{"formula": "orthorhombic Ca2Ga2O5", "sg": "Ima2", "case": "uniaxial strain ∥ [010]: +2.4%, transverse dimensions constant", "xc": "PBEsol", "onset of the high-absorption region (α ≥ 10/μm) [eV]": 4.181, "reflectance R at λ = 589 nm [%]": 12.58, "n(589 nm)": 2.099, "extinction coefficient at 589 nm": 0.000, "n(193 nm)": 2.389, "extinction coefficient at 193 nm": 0.821}
{"formula": "cubic K2MnI6", "sg": "Fm-3m", "xc": "r2SCAN", "maximum local spin moment [μB]": 3.741}
{"formula": "Mg2Cd3S3Te2", "sg": "R3m", "xc": "r2SCAN", "unit cell dimension a [Å]": 4.298, "c lattice constant [Å]": 52.90, "volumetric mass density [g/cm3]": 4.340, "average nearest-neighbour interatomic distance [Å]": 2.571}
{"formula": "hexagonal GeAs2O7", "sg": "P63/m", "xc": "PBEsol", "remark": "doubtful", "directional harmonic mean hole mass ⟨1/mh*⟩⁻¹ [m₀]": 2.712}
{"formula": "HfSc2Zn3", "sg": "P4/mmm", "xc": "HSE06", "remark": "without LO-TO splitting", "highest optical phonon frequency at Γ [cm⁻¹]": 216}
{"formula": "tetragonal MgCd4Se5", "sg": "I-4", "xc": "PET-OMAD-S (machine-learned potential)", "ΔEf [eV/atom]": -0.7}
{"formula": "cubic Rb2TaBr6", "sg": "Fm-3m", "xc": "r2SCAN", "calculated band gap [eV]": 0.0}
{"formula": "hexagonal CoSi2", "sg": "P6/mmm", "xc": "OFR2", "cell volume per atom [Å^3/atom]": 12, "lab value": "CoSi2 (Fm-3m): volume = 12.87 Å³/atom (diffraction)"}
{"formula": "tetragonal HfPd8", "sg": "I4/mmm", "xc": "r2SCAN", "unit cell dimension a [Å]": 8.361, "c lattice constant [Å]": 3.946, "volumetric mass density [g/cm3]": 12.40, "average nearest-neighbour interatomic distance [Å]": 2.776}
{"formula": "orthorhombic In5AlP5Sb", "sg": "Pmm2", "case": "uniaxially strained by -1% along [100]", "xc": "HSE06", "calculated band gap [eV]": 0.9}
{"formula": "monoclinic Be2Sn2P3As", "sg": "C2", "xc": "PBEsol", "θD from elastic constants [K]": 406.0, "directional harmonic mean hole mass ⟨1/mh*⟩⁻¹ [m₀]": 0.207}
{"formula": "orthorhombic MnCo4Ga3", "sg": "Pmmm", "xc": "MS-B86bl", "remark": "doubtful: it includes the strain energy of another functional's geometry", "ΔEf [eV/atom]": -0.3}
{"formula": "C4H10Cl2N6O4Zn", "sg": "P21/c", "case": "at 4 GPa", "xc": "HSE06", "calculated band gap [eV]": 6.0}
{"formula": "monoclinic Ag2HgGeSeTe3", "sg": "Cm", "case": "ordering with Cm symmetry, 50% of pairs unlike", "xc": "HSE06", "calculated band gap [eV]": 0.4}
{"formula": "cubic Ba2RuCoO6", "sg": "Fm-3m", "xc": "MVS", "electronic DOS in a window of about ±0.2 eV centered on the Fermi energy [states/eV per atom]": 0.469, "spin polarization near the Fermi level [%]": -29.92, "maximum local spin moment [μB]": 3.068}
{"formula": "rhombohedral LaCr2AlO6", "sg": "R3", "xc": "PBEsol+U", "remark": "not the ground state", "maximum local spin moment [μB]": 2.871}